formula, symmetry, system, measured, theory, remark, result
LiMnS2, R-3m, -2.25% biaxial strain in the (10-10) plane, -, GGA-PBEsol, not the ground state, net magnetic moment μ 0.99 μB per atom
Li6In5Al, P3m1, -, -, GGA-PBE, -, calculated density 4.534 g/cm3; mean nearest-neighbor separation 2.883 Å; a-axis lattice constant 4.815 Å; c-axis length 11.72 Å; average nearest-neighbor distance at the 8-coordinate Al site 2.905 Å
Bi2SSeTe, -, "sheet, +1.5% biaxial strain in its plane", -, PBE+D3(BJ), -, minimum optical phonon frequency ω_min at the Γ point (imaginary modes negative) 41.95 cm⁻¹
NaCl-type LiH, -, +1.8% shear strain between [110] and [001], unstrained LiH (Fm-3m): highest zone-centre phonon 592 cm⁻¹ (zone-centre TO phonon), GGA-PBEsol, without LO-TO splitting, highest optical phonon frequency at Γ 630 cm⁻¹
NiW, P4/mmm, -, -, rSCAN, -, V/N 13.1 Å³ per atom
CdHgAsI, R3m, -, -, MACE-MPA-0 (machine-learned potential), -, V/N 35.0 Å³ per atom
Al2SeS, P-6m2, -, -, r2SCAN+rVV10, -, hole conductivity effective mass (directional harmonic mean) 0.552 m_0
Zn4SSe2Te, Pmm2, +1% uniaxial strain along [100], -, GLLB-SC, -, hole conductivity effective mass (directional harmonic mean) 0.295 m_0
MnHgTe2, R3m, -, -, GGA-PBEsol, not the ground state; doubtful, density of electronic states g(E) within roughly 0.2 eV on either side of the Fermi level 0.171 states/eV per atom; spin polarization around the Fermi energy -19.75 %
CsRbSiBrI5, Imm2, +2.4% biaxial strain in the (001) plane, -, GLLB-SC, -, calculated E_g 1.39 eV
LiNbO3, C2/m, +0.5% biaxial strain in the (001) plane, unstrained LiNbO3 (R3c): density 4.64 g/cm³ (298 K), GGA-PBEsol, -, a-axis lattice constant 5.047 Å; lattice parameter b 9.665 Å; c-axis length 5.040 Å; calculated density 4.079 g/cm3; mean nearest-neighbor separation 1.968 Å; min. O–1NN distance 1.943 Å
Sn2CGe, P63mc, "+2% biaxial strain in the (0001) plane, other dimensions held", -, r²SCAN, -, density of electronic states g(E) within roughly 0.2 eV on either side of the Fermi level 0.150 states/eV per atom